Calculated properties

With DFT (LDA), we obtain for MgZn4S4Se (R3m) a cell volume per atom of 20 Å3/atom.
With DFT-PBEsol, we obtain for NbP (Fm-3m) a near-Fermi-level density of states (DOS, window half-width ≈ 0.2 eV) of 0.725 states/eV per atom and an average v_F of 6.841 10⁵ m/s.
With CHGNet 0.3.0 (machine-learned potential), we obtain for L12 Pt3Sn (Pm-3m) a polycrystalline P-wave velocity of 3.781 km s⁻¹, a transverse elastic wave velocity in the polycrystal of 0.876 km s⁻¹ and a Debye temperature from elastic constants of 116.5 K.
With DFT-PBE, we obtain for rhombohedral La2Zn17 (R-3m, rhombohedral) (+2.25% uniaxial deformation along [1-100], cell otherwise fixed) an average nearest-neighbor distance ⟨d_NN⟩ of 2.678 Å, a minimum first-shell distance around La of 3.181 Å and a longest La bond length in the first coordination shell of 3.530 Å.
Calculations on rhombohedral S7SeSn4 (R3m, rhombohedral) (uniaxial strain ε = +2.4% along [11-20]) with HSE06@PBE yield a calculated band gap of 1.6 eV.
Calculations on orthorhombic Ge2HfRu2Sr (Pmn21, orthorhombic) (uniaxial strain ε = +1% along [010]) with PET-OMAD-S (machine-learned potential) yield a cell volume per atom of 18 Å3/atom.
Calculations on Zr3TiS8 (Pmm2) with HSEsol yield a calculated smallest direct gap of 1.401 eV.
With PET-OMat-S (machine-learned potential), we obtain for tetragonal In2Si2Sr (P4mm, tetragonal) a cell volume per atom of 31 Å3/atom.
Calculations on ZnGeN2 (R3m) with DFT-PBEsol yield a Hill-averaged shear modulus G_H of 79.39 GPa, a polycrystalline Young's modulus (Hill) of 204.9 GPa, a c11 of 289.8 GPa, a c12 of 116.8 GPa, a c13 of 84.34 GPa and a c33 of 317.6 GPa.
Calculations on rhombohedral MnS (R-3m, rhombohedral) ((0001)-plane biaxial strain: -3.6%, cell clamped out of plane) with DFT (LDA) yield a net spin moment of 0.0 μ_B/atom.
Calculations on rutile SnO2 (P42/mnm) (started as Imma) with DFT (LDA) yield a cell volume per atom of 12 Å3/atom. Measurements on it find a volume of 11.91 Å³/atom (diffraction).
Calculations on orthorhombic HfO4V (Pmc21, orthorhombic) (+1% uniaxial deformation along [001], cell otherwise fixed) with DFT (LDA) yield a calculated band gap of 0.0 eV.
Calculations on MnAg2Sn2 (Imma) with DFT-PBE yield a cell volume per atom of 21 Å3/atom.
With MACE-MPA-0 (machine-learned potential), we obtain for trigonal Al2C2HfTa3 (P3m1, trigonal) a cell volume per atom of 15 Å3/atom.
Calculations on tetragonal SbTe4 (P4/mcc, tetragonal) ((001)-plane biaxial strain: -2.25%, cell clamped out of plane) with revPBE (remark: doubtful) yield a near-Fermi-level density of states (DOS, window half-width ≈ 0.2 eV) of 0.309 states/eV per atom.
Calculations on NiAs-type ScTe (P63/mmc) (+3% biaxial strain in the (0001) plane) with DFT-PBEsol yield a perpendicular strain ε_⊥ along the (0001) normal of -3.448 %.
Calculations on rock salt GeSe with MACE-MPA-0 (machine-learned potential) yield a cell volume per atom of 23 Å3/atom. In the lab, GeSe (Pnma) shows a volume of 22.57 Å³/atom (diffraction).
With DFT (LDA), we obtain for trigonal B2GaN2P (P3m1, trigonal) a conduction-band effective mass of 0.40 mₑ.
With DFT-PBEsol, we obtain for tetragonal HfO4Si (I41/a, tetragonal) (lattice fixed to that of HfGeO4) an average nearest-neighbor distance ⟨d_NN⟩ of 1.767 Å and a ⟨d⟩ from the Si site to its 4 NNs of 1.684 Å.
Calculations on monoclinic Al2NbS8Ta (C2, monoclinic) (biaxially strained by +3% in the (001) plane) with RPBE (remark: doubtful) yield a directionally averaged hole effective mass (harmonic mean) of 1.223 mₑ.
Calculations on tetragonal As3Ga2In4Sb3 (P-4m2, tetragonal) (uniaxial strain ε = +1% along [110]) with DFT-PBE yield an average lateral strain of -0.350 %.
With DFT-PBEsol, we obtain for monoclinic Ag3Au3Sn2 (Pm, monoclinic) a D_calc of 13.07 g/cm3, an average nearest-neighbor distance ⟨d_NN⟩ of 2.896 Å, a lattice parameter along the a axis of 5.215 Å, a unit-cell parameter b of 4.812 Å, a unit cell dimension c of 5.833 Å and an angle β between the conventional lattice vectors a and c of 90.01 degrees.
With DFT-PBEsol, we obtain for rhombohedral CoCu2Pt2 (R3m, rhombohedral) a net spin moment of 0.4 μ_B/atom.
With DFT (LDA), we obtain for hexagonal HfS3TeW (P-6m2, hexagonal) a near-Fermi-level density of states (DOS, window half-width ≈ 0.4 eV) of 0.315 states/eV per atom.
With PET-MAD-S 1.6 (machine-learned potential), we obtain for BaSrTi2O6 (P4/mmm) a cell volume per atom of 12 Å3/atom.
Calculations on cubic BaO3Zr (Pm-3m, cubic) (uniaxial strain ε = -2.4% along [111]) with PET-MAD-S 1.6 (machine-learned potential) yield a lowest zone-center optical phonon frequency (negative if imaginary) of 102.5 cm-1.
With PET-OMat-S (machine-learned potential), we obtain for zircon-type GdO4V (biaxially strained by +1% in the (110) plane) a cell volume per atom of 14 Å3/atom. In experiments on unstrained GdO4V (I41/amd), the volume is 13.63 Å³/atom (diffraction).
Calculations on Al4PAs3 (P-43m) (+1% uniaxial strain along [001]) with HSE06@PBE yield a calculated smallest direct gap of 1.961 eV.
With PET-OMAD-S+D3(BJ) (machine-learned potential), we obtain for tetragonal Br8CdHg3 (P-42m, tetragonal) (biaxially strained by +2% in the (001) plane) a cell volume per atom of 30 Å3/atom.
With DFT-PBEsol, we obtain for hexagonal CoO6Sc2Sn (P-6m2, hexagonal) a net spin moment of 0.3 μ_B/atom.
With DFT-r2SCAN, we obtain for monoclinic CdSe2Te2Zn3 (Pm, monoclinic) a minimum first-shell distance around Te of 2.622 Å and a longest Te bond length in the first coordination shell of 2.800 Å.
With DFT-PBEsol, we obtain for tetragonal CuS (P42/mmc, tetragonal) (uniaxial strain ε = -0.8% along [100]) a cell volume per atom of 17 Å3/atom. When unstrained CuS (P63/mmc) is measured, the volume is 17.01 Å³/atom (diffraction).